Simulation summary

Compound	Symmetry	System	experimental value	Method	V/N [A^3/atom]
Sc2OsNi	P4/mmm	-	-	PET-OMat-S (machine-learned potential)	16.4
K4NiO4	C2/m	ferromagnetic (001) planes stacked antiferromagnetically	-	DFT (PBEsol)	17.2
Fe2Pt7	Fmmm	-	-	PET-OMat-S (machine-learned potential)	15.0
LiNbO3-type MgTiO3	R3c	+0.75% uniaxial strain along [1-100]	unstrained MgTiO3 (R-3): volume 10.25 Å³/atom (diffraction)	HSE06 hybrid DFT	10.2
Hf2TeSH2Br2	Pm	-	-	SevenNet-l3i5+D3(BJ) (machine-learned potential)	18.7
Ag2Cu4Pt	Imm2	ε_[100] = +1.2%, uniaxial	-	r2SCAN meta-GGA	13.8
SrTaNO2	Pmc2_1	ε_[010] = -1%, uniaxial	-	r2SCAN meta-GGA	13.2
ScBiGa2O6	P-3	-	-	MACE-MPA-0 (machine-learned potential)	12.4
La4PdPt3Si4	C2	ε_biax = +1% in the (001) plane	-	PET-OMat-S (machine-learned potential)	22.6
Zr2Pd2InAs	I-42d	-	-	DFT-LDA	19.6
Ca6Ga2O	Fm-3m	-	-	DFT (PBEsol)	25.0
C10H12N2O8S2	P-1	under 1.5 GPa pressure	C10H12N2O8S2 (P-1) at ambient pressure: volume 10.53 Å³/atom (diffraction)	r2SCAN+D3(BJ)	9.4
BaCaTi2O6	Amm2	-	-	DFT (PBEsol)	12.1
Co5Hg	Cmmm	-	-	r2SCAN meta-GGA	12.4
C40 niobium disilicide	P6_222	ε_biax = +3% in the (10-10) plane	unstrained NbSi2 (P6222): volume 14.60 Å³/atom (diffraction)	PET-OMat-S (machine-learned potential)	15.5
SbAl4PAs4	Imm2	under 6 GPa pressure	-	DFT (PBEsol)	22.3
Ca2ZrPt7P3	I-4m2	-	-	DFT (PBEsol)	16.9
ScLiO2	P6_3/mmc	-	-	AM05	12.5
Cu2HgSnTe4	Ama2	-	-	r2SCAN meta-GGA	30.3
CeIrCoSi2	F222	-	-	MACE-MPA-0 (machine-learned potential)	16.2
TaTiW2	Fm-3m	-	-	HSE06 hybrid DFT	16.2
CaMgTi4O8	Amm2	-	-	r2SCAN meta-GGA	10.2
Nb2V2PdIn	Cmm2	ε_[010] = -1.6%, uniaxial	-	r2SCAN meta-GGA	16.2
monoclinic scandium(III) oxide	-	under 6 GPa pressure	Sc2O3 (Ia-3) at ambient pressure: volume 11.96 Å³/atom (diffraction)	HSE12s	10.6
pavonite (AgBi3S5)	-	ε_biax = +3% in the (100) plane	unstrained AgBi3S5 (C2/m): volume 24.56 Å³/atom (293 K, diffraction)	PET-MAD-S 1.6 (machine-learned potential)	25.9
CoIn3	P4_2/mnm	ε_biax = +0.8% in the (100) plane	unstrained CoIn3 (P42/mnm): volume 20.70 Å³/atom (diffraction)	r2SCAN meta-GGA	20.7
WNi7	Fm-3m	ε_[111] = +1.6%, uniaxial	-	SevenNet-l3i5 (machine-learned potential)	11.3
SmHO2	P2_1/m	-	-	MACE-MPA-0 (machine-learned potential)	12.3
Sn2Ge5Se7	R-3m	-	-	DFT (PBEsol)	22.8
Rh2Ga2Sn	P-3m1	-	-	r2SCAN+SOC	16.9
Nb4TiC3	P6_3/mmc	under 8 GPa pressure	-	DFT (PBEsol)	12.5
Mg5S3Se2	Cm	-	-	DFT (PBEsol)	23.9